* BaYb2CuO5 (Pnma): hybrid DFT (HSE06) energy of formation -2.64 eV per atom
* PtAs2 (Pa-3): DFT (LDA) energy of formation -0.57 eV per atom [experiment: formation enthalpy = -175.7 kJ/mol (powder, 298 K, torsion effusion decomposition pressures)]
* tungsten(IV) chloride (No. 12): r2SCAN+rVV10 energy of formation -1.11 eV per atom [experiment: formation enthalpy = -443.08 kJ/mol (298 K)]
* sillenite Bi12TiO20: vdW-DF3-opt2 energy of formation -1.53 eV per atom
* titanium trisulphide (No. 11): revTPSS (remark: it relaxed far from the starting structure) energy of formation -1.06 eV per atom
* tetragonal thallium indium telluride: vdW-DF2 energy of formation -0.39 eV per atom
* cubic Laves phase SmRh2: MS2 energy of formation -0.66 eV per atom [experiment: formation enthalpy = -197 kJ/mol (by direct synthesis calorimetry)]
* Sm4GaSbS9 (No. 41): LAK energy of formation -1.79 eV per atom
* dicalcium cuprate (No. 71): BLYP energy of formation -2.31 eV per atom
* Bi6Cu3S10I (No. 62): DFT-PBEsol energy of formation -0.34 eV per atom
* blue vitriol (CuSO4·5H2O): r2SCANh energy of formation -1.14 eV per atom [experiment: formation enthalpy = -2280 kJ/mol for CuSO4(H2O)5, or -1.125 eV/atom (triclinic)]
* zinc blende boron monophosphide (No. 216): BLYP energy of formation -0.40 eV per atom [experiment: formation enthalpy = -115 kJ/mol (give or take 0.024, from β-rhombohedral boron and white phosphorus, at 298 K, by fluorine combustion calorimetry)]